Calculated properties

RbKI2Br4 in P2/m / r2SCAN+rVV10 / net magnetic moment μ: 0.00 Bohr magnetons per atom
CuAuBr4 in P42/m / PET-MAD, harmonic (on a structure that the potential relaxed and DFT didn't) / frequency of the softest zone-centre optic mode with a machine-learning interatomic potential (negative when imaginary): 24 1/cm / highest zone-centre mode wavenumber from an ML force field neglecting LO/TO splitting: 226 1/cm / lowest phonon frequency at cell-doubling wavevectors from a machine-learning potential (negative if imaginary): 9 1/cm / wavenumber of the largest imaginary mode from a machine-learned force field (written as negative, 0 if absent): 0 1/cm / highest phonon frequency from a machine-learned interatomic potential: 226 1/cm / average vibrational frequency calculated with a machine-learned force field: 114 1/cm
Mg5HgIn3Al in P4mm / DFT (r2SCAN) / crystallographic density D_x: 5.34 g/cm³ / decomposition energy (negative if stable): 36 meV/atom / E_coh: 2.09 eV/atom / D(E_F): 0.33 per eV per atom
LaBeSi3 in I4mm / DFT (r2SCAN) / E_form: -0.25 eV/atom
bismite (Bi2O3) / DFT (r2SCAN) / net magnetic moment μ: 0.00 Bohr magnetons per atom
Sr3Ag2O4Cl2 in I4/mmm / PBEsol with the coupling to phonons / linear specific heat coefficient: 3.90 mJ/(mol K²)
CaPaPt4 in I4mm / DFT (r2SCAN) / crystallographic density D_x: 15.01 g/cm³ / decomposition energy (negative if stable): 116 meV/atom / E_coh: 6.17 eV/atom / D(E_F): 0.36 per eV per atom
LiSrBi2I in P4/nmm / r2SCAN+rVV10 / average volume per atom: 30.7 A^3/atom
W3Be2B2 in Imm2 / DFT (r2SCAN) / net magnetic moment μ: 0.00 Bohr magnetons per atom
Cu3AlSn in P-6m2 / DFT (PBEsol) / crystallographic density D_x: 7.48 g/cm³ / D(E_F): 0.21 per eV per atom
alpha-Cs3Sb2Cl9 in P-3m1 / G0W0 with spin-orbit coupling / calculated VBM–CBM gap: 3.64 eV; vs expt.: optical gap = 3.09 eV (powder)
PbTeO3 in R3m / r2SCANh / net magnetic moment μ: 0.00 Bohr magnetons per atom